First-principles data

vdW-DF2 run on Cd6MgTe7 (R3m) (remark: doubtful: it includes the strain energy of another functional's geometry) finished: enthalpy of formation = -0.49 eV/atom
LAK run on Pb6SSe2Te3 (C2/m) finished: enthalpy of formation = -0.60 eV/atom
r²SCAN+D4 run on C7H6N4Te3 (P-1) (remark: doubtful: it includes the strain energy of another functional's geometry) finished: enthalpy of formation = 0.15 eV/atom
MACE-MPA-0 (machine-learned potential) run on CaAg6Ga2 (P4/mmm) (remark: doubtful: it relaxed to a cell whose proportions differ from the given one's by over 8%) finished: enthalpy of formation = -0.17 eV/atom
PET-OMat-S (machine-learned potential) run on Sn4AgAuPdCo (Cm) finished: enthalpy of formation = -0.18 eV/atom
r²SCAN+rVV10 run on ordered CdAl0.5In1.5S4 (R-3m) finished: enthalpy of formation = -0.95 eV/atom
MS0 run on ZnTi2N MAX phase finished: enthalpy of formation = -1.08 eV/atom
MACE-MPA-0 (machine-learned potential) run on Hf5Fe4Al (P4/mmm) finished: enthalpy of formation = -0.31 eV/atom
optB88-vdW run on Sc4Sb2PSe (P4/mmm) (remark: doubtful: it includes the strain energy of another functional's geometry) finished: enthalpy of formation = -1.26 eV/atom
TM run on BaGa2B2S7 (R32) finished: enthalpy of formation = -0.74 eV/atom
MACE-MPA-0 (machine-learned potential) run on ordered Mg0.5Hg0.5S0.25Se0.75 (P3m1) finished: enthalpy of formation = -0.73 eV/atom
MS-B86bl run on zirconium dialuminide (P6_222) finished: enthalpy of formation = -0.15 eV/atom; vs measured: ZrAl2 (P63/mmc): formation enthalpy -147 kJ/mol, or -0.5079 eV/atom (298.15 K, value recommended from a review of earlier thermodynamic measurements)